First-principles data

| formula | space group | case | measured | theory | remark | result |
|---|---|---|---|---|---|---|
| Na2InGaS4 | I-4 | - | - | AK13 | - | mean clamped-ion dielectric constant 3.603; n$_{∞}$ (orientational average) 1.898; linear birefringence (e-ray index minus o-ray index) 0.003 |
| Br1 Cs1 I1 K1 | R3m, no. 160 | -1% [0001] uniaxial strain | - | DFT-r2SCAN | - | lowest optical phonon frequency at Γ (imaginary shown as negative) 54.36 cm⁻¹; mean clamped-ion dielectric constant 2.599; n$_{∞}$ (orientational average) 1.612; linear birefringence (e-ray index minus o-ray index) 0.004 |
| wurtzite GaN | P63mc | +2% biaxial strain in the (10-10) plane | unstrained GaN (P63mc): volume = 11.52 Å³/atom (diffraction) | PET-OMat-S (machine-learned potential) | - | volume 12.1 Å³ per atom |
| MgZnTe2 | P-4m2 | - | - | DFT-PBEsol | - | ω$_{max}$(Γ) of the simulation cell 273.8 cm⁻¹; E$_{mix}$ (ref. ZnTe and MgTe, both F-43m) 19.21 meV/atom |
| Al1 Au1 S2 | P2/c, no. 13 | +2.25% [001] uniaxial strain | - | DFT-HSE06 | - | longest center-to-vertex distance in the S coordination polyhedron 2.477 Å; ⟨ε$_{⊥}$⟩ -0.405 % |
| ilmenite-type LiNbO$_{3}$ | R-3, no. 148 | +1% (0001) biaxial strain, out-of-plane dimension fixed | unstrained LiNbO3 (R3c): band gap = 4.0 eV (approximate) | DD-RSH-CAM | - | calculated band-gap energy 6.88 eV |
| Cr1 Ta3 | Immm, no. 71 | lattice parameters set to V$_{3}$Cr values | - | HISS | doubtful: it relaxed to a cell whose proportions differ from the given one's by over 8% | electronic density of states near the Fermi level (within about 0.2 eV) 0.417 states/eV per atom; avg. Fermi velocity v$_{F}$ 6.857 10⁵ m/s |
| C3 Ge2 Hf1 Si4 | Cm, no. 8 | - | - | DFT-HSE06 | - | calculated band-gap energy 0.00 eV |
| C3 Ge2 Si5 | I-4m2, no. 119 | +1.6% (001) biaxial strain | - | DFT-PBEsol | - | volume 14.0 Å³ per atom |
| F4 In2 Sr1 | I4/mmm, no. 139 | - | - | vdW-DF-cx | - | volume 18.8 Å³ per atom |
| Mo1 Rh2 | P6$_{3}$/mmc, no. 194 | - | - | DFT-r2SCAN | - | electronic density of states near the Fermi level (within about 0.2 eV) 0.969 states/eV per atom; free-carrier plasma energy averaged over all directions 3.822 eV; basal-plane Drude plasma energy ħω_p 3.882 eV; ω$_{p}$ ∥ c 3.697 eV; (ρλ)_avg over directions 11.27 10⁻¹⁶ Ω m²; resistivity–mean free path product in the basal plane 10.58 10⁻¹⁶ Ω m² |
| Cl6 Cs2 Na1 Rh1 | Fm-3m, no. 225 | - | - | rSCAN | - | calculated band-gap energy 1.65 eV |